Calculated properties

Within r2SCAN, MgPb3Sn2Se6 [P3m1, no. 156] is found to have an atomic volume of 27.3 Å3/atom. Within PBEsol, Pt5NiPdSi2 [I-4m2, no. 119] ((001) biaxial strain, ε = -0.5%) is found to have an atomic volume of 15.5 Å3/atom. Sr4ZnO5 [I4, no. 79] was studied in PBEsol, where its atomic volume equals 15.6 Å3/atom. FePt6Au [P4/mmm] was studied in LDA, where its atomic volume equals 14.6 Å3/atom. Within MACE-MPA-0 (machine-learned potential), WCrIr6 [P4/mmm, no. 123] is found to have an atomic volume of 14.4 Å3/atom. Within r2SCAN, NpP [P63/mmc, no. 194] (remark: doubtful: it relaxed to a cell whose proportions differ from the given one's by over 8%) is found to have an atomic volume of 25.2 Å3/atom. SrPb4Se4S [Immm] was studied in HSE06, where its atomic volume equals 29.1 Å3/atom. Fe3CoNi8 [Cmmm, no. 65] was studied in HSE06, where its atomic volume equals 11.2 Å3/atom. Within PBEsol+SOC, Ba2UZnO6 [Fm-3m] (+3% biaxial strain in the (001) plane) is found to have an atomic volume of 14.9 Å3/atom. SnMoSSe3 [Pm, no. 6] was studied in BEEF-vdW, where its atomic volume equals 25.9 Å3/atom. Ti2ZnN MAX phase was studied in PBEsol, where its atomic volume equals 12.8 Å3/atom. MgGe2 [R-3m, no. 166] was studied in WC, where its atomic volume equals 20.8 Å3/atom. B2 NiHf [Pm-3m, no. 221] was studied in HSE06, where its atomic volume equals 15.9 Å3/atom. Xe [Fmmm, no. 69] was studied in HSE06+D3, where its atomic volume equals 78.8 Å3/atom. Experimentally, unstrained Al4SiC4 (P63mc) has a volume of 11.20 Å³/atom (298 K, diffraction). α-Al4SiC4 (uniaxial strain ε = -2% along [0001]) was studied in HSE06, where its atomic volume equals 11.0 Å3/atom. Within AM05, Ag2Cu3 [R-3m, no. 166] is found to have an atomic volume of 13.7 Å3/atom. AuCu2AsSe4 [P-42m] was studied in AM05, where its atomic volume equals 20.0 Å3/atom. Within r2SCAN+D3(BJ), Nb2Mo3Se10 [Cm, no. 8] ((001) biaxial strain, ε = -1.2%) is found to have an atomic volume of 20.5 Å3/atom. Li7NbO6 [R3] (+1% biaxial strain in the (11-20) plane) was studied in PBEsol, where its atomic volume equals 9.3 Å3/atom. In the lab, S (Fddd) shows a volume of 26.15 Å³/atom (293 K, diffraction). Within PET-OMAD-S+D3(BJ) (machine-learned potential), S [C2221, no. 20] is found to have an atomic volume of 21.4 Å3/atom. Within HSE03, Ir4CuAl3 [Pmmm, no. 47] is found to have an atomic volume of 13.2 Å3/atom. In experiments on unstrained InF3 (R-3c), the volume is 15.19 Å³/atom (diffraction). Within PET-OMat-S (machine-learned potential), InF3 [R-3c] (+0.75% biaxial strain in the (0001) plane) is found to have an atomic volume of 16.4 Å3/atom. Sc6FeAg2 [Amm2, no. 38] ((010) biaxial strain, ε = -0.8%) was studied in PBEsol, where its atomic volume equals 20.0 Å3/atom. Cs2NiRhS4 [P2/c, no. 13] (uniaxial strain ε = -1% along [010]) was studied in SevenNet-l3i5 (machine-learned potential), where its atomic volume equals 22.7 Å3/atom.